Simulation summary

tetragonal Sr$_{2}$MnFeO$_{6}$ (space group P4/mmm) (under biaxial strain of -0.8% in the (100) plane) was studied in MACE-MPA-0 (machine-learned potential), where its volume equals 11.8 Å³/atom.

tetragonal SrPbF$_{4}$ (space group P4/mmm) was studied in PET-MAD-S 1.6 (machine-learned potential), where its volume equals 16.8 Å³/atom.

Within PET-OMat-S (machine-learned potential), tetragonal Na$_{4}$BN$_{2}$Cl (space group P4/mmm) is found to have a volume of 26.2 Å³/atom.

orthorhombic HAuO$_{2}$ (space group Pmn2$_{1}$) (P = 10 GPa) was studied in TPSS, where its volume equals 9.6 Å³/atom.

Within GGA-PBEsol, purple plague (AuAl$_{2}$) (space group Fm$\bar{3}$m) is found to have a volume of 18.0 Å³/atom. When it is measured, the volume is 18.00 Å³/atom (diffraction).

Within PET-OMat-S (machine-learned potential), RuNiSi2 (space group Pmc21) is found to have a volume of 12.9 Å³/atom.

Within optB88-vdW, trigonal AuAlTe$_{2}$ (space group P3m1) (under biaxial strain of -1.2% in the (0001) plane) is found to have a volume of 32.3 Å³/atom.

PdNiGe2 (space group Pmc21) was studied in LDA, where its volume equals 14.2 Å³/atom.

Within CHGNet 0.3.0 (machine-learned potential), rhombohedral KO$_{3}$Br (space group R3m) (under biaxial strain of -2% in the (0001) plane) is found to have a volume of 18.2 Å³/atom. When unstrained KO3Br (R3m) is measured, the volume is 16.95 Å³/atom (diffraction).

cubic Al$_{2}$AsSb (space group F$\bar{4}$3m) (under biaxial strain of -0.5% in the (001) plane) was studied in MACE-MPA-0 (machine-learned potential), where its volume equals 26.3 Å³/atom.

Within GGA-PBE, rhombohedral LaYGa$_{2}$O$_{6}$ (space group R32) (P = 15 GPa) is found to have a volume of 10.9 Å³/atom.

Within PET-OMat-S+D3(BJ) (machine-learned potential), monoclinic Bi$_{4}$S$_{3}$Te$_{3}$ (space group Cm) (under biaxial strain of +1.6% in the (100) plane) is found to have a volume of 29.7 Å³/atom.

orthorhombic SrAu$_{2}$ZrSe$_{4}$ (space group Imm2) was studied in GGA-PBE, where its volume equals 28.1 Å³/atom.

orthorhombic GeHf$_{2}$O$_{6}$ (space group C222) (under biaxial strain of +2% in the (100) plane) was studied in CHGNet 0.3.0 (machine-learned potential), where its volume equals 22.1 Å³/atom.

tetragonal FeGa$_{3}$ (space group P4$_{2}$/mnm) (under biaxial strain of +2.4% in the (001) plane) was studied in r²SCAN, where its volume equals 15.9 Å³/atom. Experimentally, unstrained FeGa3 (P42/mnm) has a volume of 16.07 Å³/atom (diffraction).

tetragonal Ba$_{2}$ZrTe$_{4}$ (space group I4/mmm) was studied in PET-OMat-S (machine-learned potential), where its volume equals 39.5 Å³/atom.

Within GGA-PBE, monoclinic TaNbCN (space group Pm) (uniaxial strain ε = -3% along [100]) is found to have a volume of 13.6 Å³/atom.

Within GGA-PBEsol, monoclinic LiScVS$_{4}$ (space group P2/m) is found to have a volume of 17.6 Å³/atom.

monoclinic In$_{2}$GaAl$_{3}$N$_{6}$ (space group Cm) was studied in GGA-PBEsol, where its volume equals 12.1 Å³/atom.

CuCd4As3 (space group P-6m2) was studied in GGA-PBEsol, where its volume equals 21.2 Å³/atom.

trigonal GeBi$_{2}$Sb$_{2}$Te$_{7}$ (space group P$\bar{3}$m1) was studied in LDA, where its volume equals 30.3 Å³/atom.

hexagonal Ca$_{2}$Hg$_{2}$CTe (space group P$\bar{6}$) was studied in MACE-MPA-0 (machine-learned potential), where its volume equals 24.1 Å³/atom.

Within SevenNet-l3i5 (machine-learned potential), Sr2PbHfO6 (space group Fm-3m) is found to have a volume of 14.9 Å³/atom.

tetragonal W$_{3}$MoO$_{12}$ (space group P4mm) (under biaxial strain of -1% in the (001) plane) was studied in PET-OMat-S (machine-learned potential), where its volume equals 14.2 Å³/atom.